Calculations on ordered BaZr0.5Ti0.5O3 in Amm2 (+2% biaxial strain parallel to (001)) with rigid-ion Morse (force field) (remark: doubtful) yield a volume of 14.2 Å^3/atom.

With PBE, we obtain for Tb2Pt3Ni4In16 in Cmmm a volume of 21.4 Å^3/atom.

With PBEsol, we obtain for GeSnO4 in P-6m2 a volume of 24.6 Å^3/atom.

Measurements on CuCl (F-43m) find a volume of 19.90 Å³/atom (diffraction). With PBE+D3(BJ), we obtain for zinc blende cuprous chloride a volume of 19.2 Å^3/atom.

With r2SCAN, we obtain for Bi2ScAlO6 in P4/mmm a volume of 12.0 Å^3/atom.

When ScN (Fm-3m) is measured, the volume is 11.39 Å³/atom (diffraction). With SCAN, we obtain for rock salt scandium mononitride a volume of 11.3 Å^3/atom.

Calculations on Ni2NBr in P3m1 (P = 20 GPa) with PBEsol yield a volume of 12.1 Å^3/atom.

Calculations on VWSe2S2 in P3m1 with rev-vdW-DF2 yield a volume of 18.7 Å^3/atom.

Calculations on In3Ga3N4As2 in P3m1 (-0.5% biaxial strain in the (10-10) plane) with PBE yield a volume of 17.6 Å^3/atom.

Calculations on MnFePtPd in Cmmm (+1% biaxial strain parallel to (001)) with SevenNet-0 (machine-learned potential) (remark: doubtful: it relaxed to a cell whose proportions differ from the given one's by over 8%) yield a volume of 13.1 Å^3/atom.

Experiment gives Ca3NAs (Pnma) a volume of 21.54 Å³/atom (diffraction). With PBE+D3, we obtain for Ca3NAs in Pm-3m a volume of 21.0 Å^3/atom.

Calculations on Ni4Sn2As2O13 in Imm2 with PBE+U yield a volume of 11.3 Å^3/atom.

With rev-vdW-DF2, we obtain for Sn3GeO4 in Cm a volume of 17.2 Å^3/atom.

As measured, TlInTe2 (I4/mcm) has a volume of 32.38 Å³/atom (diffraction). Calculations on TlSe-type thallium indium ditelluride with PET-OMAD-S (machine-learned potential) yield a volume of 31.5 Å^3/atom.

With MACE-MPA-0 (machine-learned potential), we obtain for Pb3SrNb2O9 in P-3m1 a volume of 16.4 Å^3/atom.

Calculations on SiPb in P63mc (P = 2 GPa) with PET-OMAD-S (machine-learned potential) yield a volume of 28.3 Å^3/atom.

With PBEsol, we obtain for sodium plumbite (Na2PbO2) in P212121 a volume of 16.7 Å^3/atom.

When LiAsO3 (R-3) is measured, the volume is 9.48 Å³/atom (diffraction). Calculations on lithium metaarsenate (LiAsO3) in R3m with PBE+D3(BJ) (remark: doubtful) yield a volume of 15.1 Å^3/atom.

With LDA, we obtain for AgS in C2/c (-0.8% biaxial strain parallel to (001)) a volume of 18.0 Å^3/atom.

Calculations on Na2MnN2 in P-3m1 with r2SCAN yield a volume of 13.9 Å^3/atom.

Measurements on TiO2 (P42/mnm) find a volume of 10.38 Å³/atom (diffraction). With optB88-vdW, we obtain for titania (TiO2) in P42/nmc a volume of 10.0 Å^3/atom.

Calculations on ordered In0.5Ga0.5As0.5Sb0.5 in R3m (uniaxial [0001] strain of +2%) with PBEsol yield a volume of 28.9 Å^3/atom.

With PBE, we obtain for V9Co4NiSi8 in Immm a volume of 12.6 Å^3/atom.

Calculations on ordered Ge0.125Si0.875 in Amm2 (uniaxial [001] strain of -0.5%) with GFN1-xTB (tight binding) yield a volume of 22.2 Å^3/atom.

Calculations on GaB2N3 in Imm2 (-0.8% biaxial strain in the (001) plane) with PET-OMAD-S (machine-learned potential) yield a volume of 7.3 Å^3/atom.

In experiments on Ta2O5 (Pmmm), the volume is 12.73 Å³/atom (diffraction). Calculations on tantalum(V) oxide (Ta2O5) in Cmmm with MACE-MPA-0+D3(BJ) (machine-learned potential) yield a volume of 14.1 Å^3/atom.

Calculations on Al3PAs2 in Imm2 with LDA yield a volume of 21.5 Å^3/atom.

Experiment gives unstrained BPO4 (P3121) a volume of 9.48 Å³/atom (diffraction). Calculations on boron phosphate (BPO4) in I222 (uniaxial [100] strain of +1.5%) with PBE+D3(BJ) yield a volume of 11.9 Å^3/atom.

As measured, Ge (Fd-3m) has a volume of 22.64 Å³/atom (298 K, diffraction). With PBEsol, we obtain for diamond-cubic germanium in Fd-3m a volume of 22.9 Å^3/atom.

With LDA, we obtain for In6AlN7 in I-4m2 a volume of 14.3 Å^3/atom.

With r2SCAN, we obtain for SnGeC2 in Cm (+1% biaxial strain in the (001) plane) a volume of 14.1 Å^3/atom.

Calculations on GeBiSb3Te7 in P3m1 with LDA yield a volume of 29.9 Å^3/atom.